We ran r²SCAN+U on Mg8CdMo15O32 [Cm] and found that its formation energy is -2.22 eV per atom.

We ran r2SCAN meta-GGA on cubic dicopper oxide [#224] and found that its electronic permittivity by r2SCAN is 8.31. When Cu2O (Pn-3m) is measured, the electronic permittivity is 6.46.

When hexagonal AlC₂NSi₂ [#186] is calculated with r2SCAN meta-GGA, the volume is 10.4 Å³ per atom.

When tetragonal Al₄Sb₂SnTe [#111] is calculated with r2SCAN meta-GGA, the static permittivity that screens a point charge is 12.3.

We ran r2SCAN meta-GGA on Rb3MnRh2Sn4O14 [P-1] and found that its density is 5.05 g/cm³, its energy above competing phases is 22 meV/atom and its cohesive energy is 4.58 eV/atom.

When cubic AlCd₂Cu₃ [#213] (slab: large) is calculated with r2SCAN meta-GGA (remark: −0.52 eV and −0.82 eV on other faces), the adsorption energy of H by r2SCAN is -0.11 eV.

When the (1-12) surface of Ca17CuMo5ReO36 [P1] is calculated with r2SCAN meta-GGA, the surface energy is 1.01 J/m².

We ran r2SCAN meta-GGA on the (01-12) surface of Sc2TaRe3 [R-3m] and found that its work function is 3.80 eV.

We ran r2SCAN meta-GGA on PdPtBi2 [P-3m1] and found that its shear modulus is 28 GPa and its Young's modulus is 76 GPa.

We ran r2SCAN meta-GGA on the (100) surface plane of monoclinic Bi₂In₃O₈ [#12] and found that its adsorption energy of whole H2 in r2SCAN is -0.07 eV.

When cubic Mn₁₆Se₁₅Te [#217] is calculated with HSE06 hybrid DFT, the volume is 26.2 Å³ per atom.

When orthorhombic AgCl₃₂Cs₁₅I₁₆Pd₈ [#44] is calculated with HSEsol, the net magnetic moment is 0.00 μB per atom.

When tetragonal CsO₂Sc [#129] is calculated with r²SCAN+rVV10, the volume is 18.9 Å³ per atom.

We ran r2SCAN meta-GGA on tetragonal Cl₄MgSr [#88] and found that its calculated least direct gap is 6.02 eV and its calculated band gap with spin-orbit coupling is 6.01 eV.

We ran r2SCAN meta-GGA on trigonal Ge₂HfO₆ [#162] and found that its net magnetic moment is 0.00 μB per atom.

When Ni on Cu's site in CuBe2BS4 [Pmn21] is calculated with the study of a defect (r²SCAN, along one configuration coordinate), the room-temperature width of the acceptor's emission band is 0.30 eV and the defect's Huang-Rhys factor is 4.5.